First-principles data

Within r2SCAN, ordered Zr0.75Ti0.25Sb in P3m1 is found to have a mean atomic volume of 24.1 Å³ per atom.

post-perovskite magnesium metagermanate in Cmcm ((100)-plane biaxial strain: +1%) was studied in rigid-ion Morse (force field), where its mean atomic volume equals 9.5 Å³ per atom. Experimentally, unstrained MgGeO3 (C2/c) has a volume of 10.88 Å³/atom (293 K, diffraction).

Within PBEsol+SOC, CaLaSe2 in P4/mmm ((001)-plane biaxial strain: +1.5%) is found to have a mean atomic volume of 27.1 Å³ per atom.

Au3Sn in Fm-3m was studied in SCAN, where its mean atomic volume equals 18.8 Å³ per atom.

HgPb4S5 in R-3m was studied in MACE-MPA-0 (machine-learned potential), where its mean atomic volume equals 25.9 Å³ per atom.

Within PET-OMat-S (machine-learned potential), BaSrY2O5 in P-1 (+0.75% biaxial strain in the (001) plane) is found to have a mean atomic volume of 17.2 Å³ per atom.

Within PBEsol, InAl2NSb2 in Cm is found to have a mean atomic volume of 22.3 Å³ per atom.

CdPbS2 in R-3m (P = 1.5 GPa) was studied in PBEsol, where its mean atomic volume equals 22.0 Å³ per atom.

Cu2CoSnS4 (copper cobalt tin sulphide) in Fmm2 (uniaxial strain ∥ [010]: -3%) was studied in PBEsol, where its mean atomic volume equals 18.4 Å³ per atom. In the lab, unstrained Cu2CoSnS4 (I-42m) shows a volume of 19.63 Å³/atom (diffraction).

AlRh2W in P4/mmm ((100)-plane biaxial strain: +1%) was studied in HSE06, where its mean atomic volume equals 13.9 Å³ per atom.

Within r²SCAN-L, ferroelectric lithium metaniobate is found to have a mean atomic volume of 10.5 Å³ per atom. Experimentally, it has a volume of 10.63 Å³/atom (293 K, diffraction).

Pb2SeS in P4/mmm (+1.5% biaxial strain in the (001) plane) was studied in MS2, where its mean atomic volume equals 28.2 Å³ per atom.

Within PBEsol, SnHg3Se4 in I-42m is found to have a mean atomic volume of 30.9 Å³ per atom.

Within LDA, BaCl4Sn in P4/mmm is found to have a mean atomic volume of 27.5 Å³ per atom.

Within WC, CuPdZr2 in P4/mmm is found to have a mean atomic volume of 17.5 Å³ per atom.

Within HSE06, Co4MoNi2W in Cmmm ((010)-plane biaxial strain: +1.2%) is found to have a mean atomic volume of 11.3 Å³ per atom.